Calculated properties

When rhombohedral Sc4C2Ge in R3m is calculated with DFT-LDA, the formation energy from the elements is -0.28 eV/atom.

We ran DFT (PBEsol) on hexagonal Ta2CO in P-6m2 and found that its formation energy from the elements is -1.27 eV/atom.

When orthorhombic MgPb intermetallic in Pmma (+3% biaxial strain in the (001) plane) is calculated with MACE-MPA-0 (machine-learned potential) (remark: doubtful: the result may have an error that comes from the set-up or the analysis), the lowest ω_opt(Γ) (< 0 if imaginary) is 103.0 cm-1.

We ran WC on trigonal TaCrN2 (tantalum chromium nitride) in P3m1 (spins ferromagnetic) and found that its density of electronic states g(E) within roughly 0.4 eV on either side of the Fermi level is 0.502 states/eV per atom, its spin polarisation near the Fermi level is -3.61 % and its maximum atom-resolved spin moment is 1.709 μB.

We ran DFT (PBE) on C1b AuMnSb (remark: not the ground state) and found that its density of electronic states g(E) within roughly 0.2 eV on either side of the Fermi level is 0.471 states/eV per atom, its average vF is 4.594 10⁵ m/s, its spin polarisation near the Fermi level is -32.67 % and its maximum atom-resolved spin moment is 4.065 μB. Experiment gives it an ordered moment of 4.2 μB (for Mn).

When Ca2SnPbO6 in P4/mmm is calculated with DFT (PBEsol), the density is 5.997 g cm⁻³, the mean NN distance is 2.193 Å, the unit-cell parameter a is 4.108 Å, the unit-cell edge length c is 8.237 Å and the average Sn-site bond length (6 nearest neighbors) is 2.034 Å.

We ran DFT (PBE) on hexagonal AlNbC2 (aluminum niobium carbide) in P6_3mc (remark: doubtful: the gap is so narrow that the bands may be inverted) and found that its effective mass of electrons is 0.36 m₀.

When hexagonal Mn5Si3 (manganese silicide) in P6_3/mcm is calculated with DFT (PBE), the density of electronic states g(E) within roughly 0.4 eV on either side of the Fermi level is 1.135 states/eV per atom.

When a sheet of SnS is calculated with r2SCAN meta-GGA (remark: doubtful: it relaxed to a cell whose proportions differ from the given one's by over 8%), the ionization energy is 5.03 eV.

We ran PET-OMAD-S (machine-learned potential) on orthorhombic TiGeSi in Pmc2_1 and found that its formation energy from the elements is -0.50 eV/atom.

We ran DFT (PBEsol) on orthorhombic Na2MgSe2 (sodium magnesium selenide) in Ibam (-2.4% uniaxial strain along [001]) and found that its unit-cell parameter a is 7.031 Å, its cell length b is 11.42 Å, its unit-cell edge length c is 6.150 Å, its density is 3.069 g cm⁻³, its mean NN distance is 2.685 Å and its minimum first-shell distance around Se is 2.561 Å.

When defect chalcopyrite Ga2ZnSe4 in I-4 (+1.5% shear strain between [110] and [001]) is calculated with DFT (PBEsol), the computed Eg is 1.41 eV. As measured, unstrained Ga2ZnSe4 (defect chalcopyrite, I-4) has a band gap of 2.2 eV (298 K, approximate).

When monoclinic Al12As9SbP2 in Pm (+2.4% biaxial strain in the (010) plane) is calculated with DFT (PBEsol) (remark: doubtful: it includes the strain energy of another functional's geometry), the strain energy Es is 20.15 meV/atom.

We ran LAK on orthorhombic MgSnH3 (magnesium tin hydride) in Cmcm (at 8 GPa) and found that its computed Eg is 0.00 eV.

We ran DFT (PBE) on Ruddlesden-Popper ZrSr2O4 in I4/mmm (+0.8% biaxial strain in the (001) plane) and found that its average volume per atom is 15.9 Å³ per atom.

When cubic BaTiO3 (barium titanium oxide) in Pm-3m (on the lattice of SrTiO3) is calculated with r²SCAN+rVV10, the K0 is 246 GPa. Measurements on unstrained BaTiO3 (cubic perovskite, Pm-3m) find a bulk modulus of 200 GPa.

When cubic ZrTiCaBaO6 in F-43m is calculated with r2SCAN meta-GGA, the average volume per atom is 13.2 Å³ per atom.

We ran CHGNet 0.3.0 (machine-learned potential) on ReMoO6 in P4/mmm (+2% biaxial strain in the (001) plane) and found that its strain energy Es is 13.64 meV/atom and its average in-plane normal stress (+ tensile, − compressive) is 7.764 GPa.

When trigonal RhCo intermetallic in P3m1 (P3m1 order with 38% unlike pairs) is calculated with DFT (PBEsol), the formation energy from the elements is 0.08 eV/atom.

When rhombohedral InGaO3 (indium gallium oxide) in R3c is calculated with PBE0, the computed Eg is 4.12 eV. When InGaO3 (β-Ga2O3 type, C2/m) is measured, the band gap is 3.3 eV (approximate).

When rhombohedral ordered PdSe0.75S1.25 in R3 (+2% biaxial strain in the (10-10) plane) is calculated with PET-OMat-S (machine-learned potential), the average volume per atom is 19.0 Å³ per atom.

When MnFe2Ni9 in P4/mmm (+3% biaxial strain in the (110) plane, other dimensions held) is calculated with revPBE, the density of electronic states g(E) within roughly 0.4 eV on either side of the Fermi level is 0.805 states/eV per atom, the spin polarisation near the Fermi level is -41.55 % and the maximum atom-resolved spin moment is 3.315 μB.

When tetragonal ordered Hf0.5Zr0.5O2 in P-4m2 (+0.8% biaxial strain in the (110) plane) is calculated with DFT (PBEsol), the average volume per atom is 11.1 Å³ per atom.

When orthorhombic TaTi7Si8 (tantalum titanium silicide) in Pmmm is calculated with PET-OMAD-S (machine-learned potential) (remark: without LO-TO splitting), the highest Γ-point phonon frequency is 389 cm-1.